First-principles data

Formula  Symmetry  System  Functional  Remark  Result  expt.
tetragonal nickel(II) oxide  P4/nmm  -  r2SCAN+rVV10  -  volumetric mass density 6.061 g cm⁻³; mean distance to the closest neighbouring atom 1.880 angstrom; lattice constant a 3.687 angstrom; c lattice constant 3.010 angstrom; average distance from the Ni site to its 4 nearest neighbors 1.880 angstrom  NiO (Fm-3m): density = 6.67 g/cm³ (slightly nickel-deficient)
trigonal AlB3N3P  P3m1  -  r2SCAN+D3(BJ)  -  lattice constant a 2.861 angstrom; c lattice constant 14.81 angstrom; volumetric mass density 2.094 g cm⁻³; mean distance to the closest neighbouring atom 1.664 angstrom  -
rhombohedral GeSnSSe  R3m  (0001) biaxial strain, ε∥ = +2%, ε⊥ = 0  HSE06  -  calculated smallest direct gap 0.382 eV  -
cubic GaAlAs2  F-43m  -  LDA  -  calculated band-gap energy 0.7 eV  -
tetragonal BaYAgCuO5  P4mm  -  PBE  -  magnetic moment 0.1 μB per atom  -
hexagonal InGaO3  P6_3/mmc  (0001) in-plane biaxial strain of -1.6%  r2SCAN  -  calculated band-gap energy 2.4 eV  unstrained InGaO3 (β-Ga2O3 type, C2/m): band gap = 3.3 eV (approximate)
trigonal Ge11Sn  P3m1  -  SevenNet-0 (machine-learned potential)  -  lowest optical-branch frequency at the BZ center (negative for an imaginary mode) 19.40 cm-1  -
α-silicon nitride  -  (11-20) in-plane biaxial strain of +0.8%  HSE06@PBE  -  calculated band-gap energy 6.1 eV  unstrained Si3N4 (P31c): optical gap = 5.6 eV (powder, diffuse reflectance edge)
rhombohedral InGaSbAs  R3m  -  PBE  -  formation enthalpy -0.2 eV atom⁻¹  -
InAlN2  P4/mmm  -  GW (G₀W₀@PBE)  -  calculated smallest direct gap 3.183 eV  Al0.5In0.5N (alloy, wurtzite, P63mc): optical gap = 2.56 eV (film, sputtered on sapphire, degenerate n-type 10^20-10^21 cm-3, Burstein-Moss shifted)
MgZn4S5  R3m  -  PET-MAD-S 1.6 (machine-learned potential)  -  mean atomic volume 20 Å³ per atom  -
orthorhombic BaSnZr2O6  Cmcm  -  r2SCAN  -  calculated band-gap energy 2.8 eV  -
rhombohedral GaAlAsSb  R3m  (0001) biaxial strain, ε∥ = +2.4%, ε⊥ = 0  PBE+D4  -  E(ε) − E(0) 12.71 meV atom⁻¹; avg. in-plane stress (+ = tension) 3.063 GPa  -
monoclinic RuNiSi2  P2_1  uniaxial strain ∥ [001]: -0.8%  PBEsol  -  first-shell Si bond distance (max.) 2.910 angstrom; average transverse strain 0.261 %  -
BaFe2HfO6  R32  -  PBEsol  -  formation enthalpy -2.1 eV atom⁻¹  -
tetragonal CaPbTe2  P4/mmm  (001) biaxial strain, ε∥ = +2.4%, ε⊥ = 0  TPSS  -  calculated smallest direct gap 1.156 eV  -
hexagonal HfReS2Se2  P-6m2  -  MS2  -  density of electronic states g(E) within roughly 0.2 eV on either side of the Fermi level 0.394 states/eV per atom  -
rhombohedral YGaO3  R32  -  SevenNet-l3i5+D3(BJ) (machine-learned potential)  -  incompressibility 163 GPa  -
rhombohedral LiMn4O8  R-3m  -  PET-OMat-S (machine-learned potential)  -  mean atomic volume 12 Å³ per atom  LiMn4O8 (P213): volume = 10.42 Å³/atom (293 K, diffraction)
monoclinic SrZn2N2  P2/m  uniaxial strain ∥ [100]: -1.6%  r2SCAN  -  first-shell Sr bond distance (max.) 3.411 angstrom; average transverse strain 0.475 %  -
tetragonal Cs2BaSnI6  P4/m  constrained to the Cs2PbSnI6 lattice  HSE06@PBE  -  calculated band-gap energy 2.0 eV  -
tetragonal niobium phosphide  I4_1md  [110] axis strained by +1.6%, remaining dimensions unchanged  PBEsol  -  E(ε) − E(0) 5.189 meV atom⁻¹; axial stress under uniaxial loading (tensile positive) 6.925 GPa  -
orthorhombic SiSn  Pmma  [010] axis strained by -3%, remaining dimensions unchanged  GFN1-xTB (tight binding)  without LO-TO splitting  highest-frequency Γ mode without LO–TO splitting 484 cm-1  -
WMo3S5Se3  Pm  +2% uniaxial strain along [010]  GFN1-xTB (tight binding)  doubtful: it relaxed to a cell whose proportions differ from the given one's by over 8%  E(ε) − E(0) 3.143 meV atom⁻¹; axial stress under uniaxial loading (tensile positive) 2.684 GPa  -